First-principles data

compound; space group; system; theory; remark; result; lab value
YNi3AlTl; Imma; -; DFT-LDA; -; near-Fermi-level density of states (DOS, window half-width ≈ 0.4 eV) 0.818 states/eV per atom; -
AgAlGeSe4; I-4; Cl substituting for Se, 1 in 20; GGA-PBEsol; -; substitution energy -0.02 eV; -
Zn₄TaZr₅; No. 123; (1 1 0) facet, d_slab = 4.7 Å; HSE; doubtful: it includes the strain energy of another functional's geometry; specific surface energy 1.84 J m-2; -
Sr4Au2N; I4/mmm; -; GGA-PBEsol; -; formation enthalpy -0.60 eV atom⁻¹; -
ReAcMgO₆; No. 149; neutral rhenium self-interstitial, 27-atom supercell; r2SCANh; -; "computed highest occupied to lowest unoccupied eigenvalue gap 1.070 eV; total spin moment per cell 1 Bohr magnetons; largest single-site spin moment (m_max) 1.485 Bohr magnetons"; -
FeIr2Pt; I-4m2; Co substituting for Fe, 1 in 8; GGA-PBEsol; -; "near-Fermi-level density of states (DOS, window half-width ≈ 0.4 eV) 1.093 states/eV per atom; spin polarization around the Fermi energy -10.29 %; total spin moment per cell 22.88 Bohr magnetons; largest single-site spin moment (m_max) 2.795 Bohr magnetons"; -
BaHOBr; Pnma; (010) surface, 6.5 Å film; PBEsol+D3; -; electron affinity 1.62 eV; -
AuPd₈Y₃; No. 8; silver substitutional on palladium (site 4 of 4), site fraction 1/24; GGA-PBEsol; doubtful: the cells may differ in a second way, such as a distortion that only some of them made, so their differences needn't come from the stated change; substitution energy 0.60 eV; -
CuYMgP₂; No. 156; -; PET-OMat-S (machine-learned potential); -; lowest ω_opt(Γ) (< 0 if imaginary) 82.66 cm-1; -
γ-H₄NBr; -; 2D slab, 1-layer-thick film; rev-vdW-DF2; -; electron affinity 2.66 eV; -
CsKSeF6; P312; neutral Cs interstitial, 27-atom cell, from the pure elements; GGA-PBEsol; -; formation energy E_f -0.19 eV; -
clinopyroxene magnesium metagermanate; -; nickel substitutional on magnesium (site 1 of 2), site fraction 1/8; r²SCAN; -; "computed width of the largest electronic gap close to EF 2.674 eV; computed highest occupied to lowest unoccupied eigenvalue gap 2.674 eV"; undoped MgGeO3 (Pbca): optical gap 5.68 eV (polycrystal, 295 K, diffuse reflectance)
Pb₃ZnCa₅; No. 193; (10-10) facet, d_slab = 8.1 Å; GGA-PBEsol; -; specific surface energy 0.80 J m-2; -
Ti2NbAl9; Immm; (001) surface, 5.7 Å film; PET-MAD-S 1.6 (machine-learned potential); -; specific surface energy 1.89 J m-2; -
GaAlHgSe₂; No. 12; -; AM05; doubtful: it includes the strain energy of another functional's geometry; ΔH_mix relative to HgGa₂Se₂ (C2/m) and HgAl₂Se₂ (C2/m) -12.29 meV atom⁻¹; -
Zr₃YC₂S₂; No. 156; (11-20) facet, d_slab = 3.4 Å; PET-MAD-S 1.6 (machine-learned potential); -; specific surface energy 1.74 J m-2; -